We ran r2SCAN+D3(BJ) on a (10-11)-oriented Al₂Li₃ surface (R-3m) (11.1-Å-thick slab) and found that its theoretical E_g is 0.00 eV.
When v_O× (site 3 of 5) in coesite (SiO₂) (C2/c) (24-atom cell, O-rich growth conditions) is calculated with DFT-PBE, the formation energy E_f is 6.05 eV.
We ran DFT-PBEsol on In_Zn in ordered Mg₀.₈Zn₀.₂O (Immm) (1 out of 5) and found that its substitution energy E_sub is 2.32 eV.
When P_S in AuKS (Cmcm) (1 out of 8) is calculated with r2SCAN+rVV10, the theoretical widest band gap in the vicinity of the Fermi level is 1.412 eV and the theoretical gap between the highest occupied and lowest unoccupied levels is 0.667 eV.
We ran DFT-PBE on a (010) thin film of ordered Hf₀.₅Zr₀.₅O₂ (approximately 7 Å in thickness, {100}-oriented in the parent tetragonal frame, selenium in place of the outermost oxygen) and found that its electron affinity (EA) is 4.20 eV.
We ran DFT-PBEsol on Sc_Zr in ordered Hf₀.₅Zr₀.₅N (P-6m2) (1 out of 9) and found that its substitution energy E_sub is -0.11 eV.
We ran DFT-PBEsol on a (100) thin film of CuAu₂Pt₃ (slab thickness of about 9 Å, surface indexed in the ordered cell) and found that its work function φ is 5.39 eV.
We ran HSE06@PBE on a (010)-oriented m-NbLaO₄ surface (11.4-Å-thick slab) and found that its theoretical min. direct gap is 5.682 eV. As measured, bulk NbLaO4 (monoclinic fergusonite, C2/c) has a band gap of 4.35 eV (powder, UV-vis diffuse reflectance).
We ran r2SCAN+rVV10 on ordered CdS₀.₅Se₀.₅ (P4/nmm) and found that its average DOS within approximately ±0.4 eV of the Fermi level is 0.115 states/eV per atom.
We ran PET-OMAD-S (machine-learned potential) on W₃Nb₂TaC₅ (Cm) and found that its incompressibility is 309 GPa.
We ran DFT-HSE06 on In_Cd in sphalerite-type CdTe (1 out of 16) and found that its largest on-site spin moment is 0.099 μ_B.
When Sb_Pt× in half-Heusler PtMnSb (calculated in a cell of 24 atoms) is calculated with DFT-PBEsol, the average DOS within approximately ±0.4 eV of the Fermi level is 0.390 states/eV per atom, the spin polarisation in the vicinity of the Fermi level is 2.35 %, the cell spin magnetic moment is 34.55 μ_B and the largest on-site spin moment is 3.889 μ_B.